Computed values

La4GeP (P4/mmm) by GGA-PBEsol → second-order elastic constant C33 80.18 GPa, second-order elastic constant C44 14.06 GPa, direction-averaged Drude plasma frequency 3.147 eV, unscreened plasma energy in the basal plane 3.172 eV, c-axis unscreened plasma energy 3.095 eV, ⟨ρλ⟩ (orientational average) 19.35 10⁻¹⁶ Ω m²
LaSc3N4 (P4/mmm) by GGA-PBEsol → second-order elastic constant C33 307.3 GPa, second-order elastic constant C44 107.8 GPa, isotropic Poisson ratio (VRH) 0.233, longitudinal sound speed in the polycrystalline material 7.541 km s⁻¹, v_t (polycrystal) 4.451 km s⁻¹, Debye temperature from elastic constants 622.6 K
Al6As5Sb (P-4m2) by GGA-PBEsol → second-order elastic constant C33 101.2 GPa, second-order elastic constant C44 47.64 GPa, isotropic Poisson ratio (VRH) 0.270, H_V (empirical estimate) 5.612 GPa, longitudinal sound speed in the polycrystalline material 5.556 km s⁻¹, v_t (polycrystal) 3.118 km s⁻¹
Al2Co (P-62m) by GGA-PBEsol → second-order elastic constant C33 220.7 GPa, second-order elastic constant C44 71.55 GPa, isotropic Poisson ratio (VRH) 0.282, longitudinal sound speed in the polycrystalline material 7.156 km s⁻¹, v_t (polycrystal) 3.940 km s⁻¹, Debye temperature from elastic constants 559.3 K
GaHf4PC2 (P-6m2) by GGA-PBEsol → second-order elastic constant C33 288.3 GPa, second-order elastic constant C44 127.9 GPa, isotropic Poisson ratio (VRH) 0.223, longitudinal sound speed in the polycrystalline material 5.274 km s⁻¹, v_t (polycrystal) 3.151 km s⁻¹, Debye temperature from elastic constants 417.6 K
H6O2ICl (R3m) by vdW-DF-C09 (remark: doubtful: it relaxed to a cell whose proportions differ from the given one's by over 8%) → second-order elastic constant C33 13.08 GPa, second-order elastic constant C44 11.96 GPa, highest Γ-point phonon frequency of the simulation cell 2798 cm⁻¹, isotropic Poisson ratio (VRH) 0.269
BaAl2H2 (P-3m1) by HSEsol → second-order elastic constant C33 51.82 GPa, second-order elastic constant C44 45.87 GPa, isotropic Poisson ratio (VRH) 0.146, longitudinal sound speed in the polycrystalline material 5.253 km s⁻¹, v_t (polycrystal) 3.381 km s⁻¹, Debye temperature from elastic constants 423.2 K
Li2RbPBr6 (R-3) by GGA-PBEsol → second-order elastic constant C33 20.12 GPa, second-order elastic constant C44 4.44 GPa, isotropic Poisson ratio (VRH) 0.270, longitudinal sound speed in the polycrystalline material 2.682 km s⁻¹, v_t (polycrystal) 1.506 km s⁻¹, Debye temperature from elastic constants 159.6 K
HfAlNaO4 (I-4) by GGA-PBEsol → second-order elastic constant C33 55.89 GPa, second-order elastic constant C44 21.43 GPa, isotropic Poisson ratio (VRH) 0.273, longitudinal sound speed in the polycrystalline material 3.973 km s⁻¹, v_t (polycrystal) 2.220 km s⁻¹, Debye temperature from elastic constants 290.6 K
CaPbSeO6 (P312) by HSE06 hybrid DFT → second-order elastic constant C33 113.2 GPa, second-order elastic constant C44 37.57 GPa, isotropic Poisson ratio (VRH) 0.298, longitudinal sound speed in the polycrystalline material 5.304 km s⁻¹, v_t (polycrystal) 2.844 km s⁻¹, Debye temperature from elastic constants 400.7 K
TaScCa2O6 (P4/mmm) by GGA-PBEsol → second-order elastic constant C33 370.1 GPa, second-order elastic constant C44 70.18 GPa, isotropic Poisson ratio (VRH) 0.269, longitudinal sound speed in the polycrystalline material 7.460 km s⁻¹, v_t (polycrystal) 4.195 km s⁻¹, Debye temperature from elastic constants 593.8 K
Al2MgSe4 (P-42m) by GGA-PBEsol → second-order elastic constant C33 52.64 GPa, second-order elastic constant C44 22.16 GPa, isotropic Poisson ratio (VRH) 0.298
InAsO4 (I4_1/a) by DFT-LDA → second-order elastic constant C33 196.2 GPa, second-order elastic constant C44 43.44 GPa, isotropic Poisson ratio (VRH) 0.349, longitudinal sound speed in the polycrystalline material 6.184 km s⁻¹, v_t (polycrystal) 2.974 km s⁻¹, Debye temperature from elastic constants 454.3 K
In5P4As (R3m) by GGA-PBEsol → second-order elastic constant C33 120.1 GPa, second-order elastic constant C44 27.11 GPa, isotropic Poisson ratio (VRH) 0.292, H_V (empirical estimate) 4.688 GPa, longitudinal sound speed in the polycrystalline material 4.621 km s⁻¹, v_t (polycrystal) 2.504 km s⁻¹
Ni2AuAl (P4/mmm) by HSE06 hybrid DFT → second-order elastic constant C33 256.7 GPa, second-order elastic constant C44 124.8 GPa, isotropic Poisson ratio (VRH) 0.293, longitudinal sound speed in the polycrystalline material 5.198 km s⁻¹, v_t (polycrystal) 2.813 km s⁻¹, Debye temperature from elastic constants 400.2 K
Zr4AuGaN2 (P-6m2) by GGA-PBEsol → second-order elastic constant C33 278.2 GPa, second-order elastic constant C44 67.91 GPa, isotropic Poisson ratio (VRH) 0.305, longitudinal sound speed in the polycrystalline material 5.522 km s⁻¹, v_t (polycrystal) 2.923 km s⁻¹, Debye temperature from elastic constants 386.7 K
LaPt3P (P4mm) by GGA-PBEsol → second-order elastic constant C33 296.2 GPa, second-order elastic constant C44 74.67 GPa, direction-averaged Drude plasma frequency 3.727 eV, unscreened plasma energy in the basal plane 3.619 eV, c-axis unscreened plasma energy 3.934 eV, ⟨ρλ⟩ (orientational average) 16.57 10⁻¹⁶ Ω m²
AgLaMgSi2 (I-4m2) by GGA-PBEsol → second-order elastic constant C33 128.7 GPa, second-order elastic constant C44 47.98 GPa, c-axis unscreened plasma energy 4.045 eV, ⟨ρλ⟩ (orientational average) 17.72 10⁻¹⁶ Ω m², in-plane ρ_0 × λ (⊥ c) 22.18 10⁻¹⁶ Ω m², (ρλ)_c 12.64 10⁻¹⁶ Ω m²
NiMn5 (P-62m) by GGA-PBEsol → second-order elastic constant C33 567.4 GPa, second-order elastic constant C44 134.0 GPa, isotropic Poisson ratio (VRH) 0.310, longitudinal sound speed in the polycrystalline material 7.305 km s⁻¹, v_t (polycrystal) 3.835 km s⁻¹, Debye temperature from elastic constants 587.6 K
Al2PBi (I-42d) by GGA-PBEsol → second-order elastic constant C33 89.66 GPa, second-order elastic constant C44 43.43 GPa, isotropic Poisson ratio (VRH) 0.277, longitudinal sound speed in the polycrystalline material 4.691 km s⁻¹, v_t (polycrystal) 2.606 km s⁻¹, Debye temperature from elastic constants 294.0 K
Ni2Nb2GeSi (P4mm) by GGA-PBEsol → second-order elastic constant C33 344.2 GPa, second-order elastic constant C44 99.61 GPa, direction-averaged Drude plasma frequency 3.809 eV, unscreened plasma energy in the basal plane 3.062 eV, c-axis unscreened plasma energy 4.977 eV, ⟨ρλ⟩ (orientational average) 11.15 10⁻¹⁶ Ω m²
InAl2AsBi2 (P3m1) by HSE06 hybrid DFT → second-order elastic constant C33 97.39 GPa, second-order elastic constant C44 22.69 GPa, isotropic Poisson ratio (VRH) 0.278, longitudinal sound speed in the polycrystalline material 3.683 km s⁻¹, v_t (polycrystal) 2.041 km s⁻¹, Debye temperature from elastic constants 216.1 K
TaSrO3 (P4/mbm) by DFT-LDA → second-order elastic constant C33 455.8 GPa, second-order elastic constant C44 62.18 GPa, isotropic Poisson ratio (VRH) 0.302, longitudinal sound speed in the polycrystalline material 6.174 km s⁻¹, v_t (polycrystal) 3.291 km s⁻¹, Debye temperature from elastic constants 470.9 K
ScY2ZnC (P4/mmm) by HSE06 hybrid DFT → second-order elastic constant C33 195.4 GPa, second-order elastic constant C44 62.00 GPa, isotropic Poisson ratio (VRH) 0.190, longitudinal sound speed in the polycrystalline material 6.058 km s⁻¹, v_t (polycrystal) 3.748 km s⁻¹, Debye temperature from elastic constants 441.6 K
BiNiLa (P6_3/mmc) by r2SCAN meta-GGA → second-order elastic constant C33 92.29 GPa, second-order elastic constant C44 38.69 GPa, isotropic Poisson ratio (VRH) 0.366, longitudinal sound speed in the polycrystalline material 3.474 km s⁻¹, v_t (polycrystal) 1.597 km s⁻¹, Debye temperature from elastic constants 183.2 K
B2PBi (R3m) by GGA-PBEsol → second-order elastic constant C33 271.4 GPa, second-order elastic constant C44 72.75 GPa, isotropic Poisson ratio (VRH) 0.203, longitudinal sound speed in the polycrystalline material 5.703 km s⁻¹, v_t (polycrystal) 3.483 km s⁻¹, Debye temperature from elastic constants 457.9 K
TaSc2LiO6 (R3) by optPBE-vdW → second-order elastic constant C33 163.8 GPa, second-order elastic constant C44 54.31 GPa, isotropic Poisson ratio (VRH) 0.265, longitudinal sound speed in the polycrystalline material 6.073 km s⁻¹, v_t (polycrystal) 3.436 km s⁻¹, Debye temperature from elastic constants 499.2 K
Al8LaSc3 (P3m1) by GGA-PBEsol → second-order elastic constant C33 139.1 GPa, second-order elastic constant C44 61.10 GPa, isotropic Poisson ratio (VRH) 0.212, longitudinal sound speed in the polycrystalline material 6.735 km s⁻¹, v_t (polycrystal) 4.073 km s⁻¹, Debye temperature from elastic constants 503.2 K
B2NP (R3m) by GFN1-xTB (tight binding) → second-order elastic constant C33 578.8 GPa, second-order elastic constant C44 160.9 GPa, isotropic Poisson ratio (VRH) 0.190, H_V (empirical estimate) 25.93 GPa, longitudinal sound speed in the polycrystalline material 12.02 km s⁻¹, v_t (polycrystal) 7.436 km s⁻¹
HfPt6Ga (P4/mmm) by GGA-PBEsol → second-order elastic constant C33 348.2 GPa, second-order elastic constant C44 114.0 GPa, isotropic Poisson ratio (VRH) 0.343, longitudinal sound speed in the polycrystalline material 4.360 km s⁻¹, v_t (polycrystal) 2.134 km s⁻¹, Debye temperature from elastic constants 287.4 K
SrLaAg2Sn2 (P-3m1) by HSE06 hybrid DFT → second-order elastic constant C33 52.35 GPa, second-order elastic constant C44 26.17 GPa, isotropic Poisson ratio (VRH) 0.242, longitudinal sound speed in the polycrystalline material 3.600 km s⁻¹, v_t (polycrystal) 2.099 km s⁻¹, Debye temperature from elastic constants 228.3 K
rutile MgF2 (P4_2/mnm) by GGA-PBEsol → second-order elastic constant C33 201.4 GPa, second-order elastic constant C44 53.04 GPa, isotropic Poisson ratio (VRH) 0.281, longitudinal sound speed in the polycrystalline material 7.344 km s⁻¹, v_t (polycrystal) 4.051 km s⁻¹, Debye temperature from elastic constants 606.2 K [experiment: C33 205.3 GPa (298 K, ultrasonic pulse superposition), C44 56.4 GPa (tetragonal, single crystal, 298 K), Poisson's ratio 0.276 (single crystal), longitudinal speed of sound 7.41 km/s (rutile, polycrystal, 298 K, ultrasonic pulse), transverse speed of sound 4.164 km/s (rutile, polycrystal, 298 K, ultrasonic pulse), Debye temperature 535 K (tetragonal, single crystal)]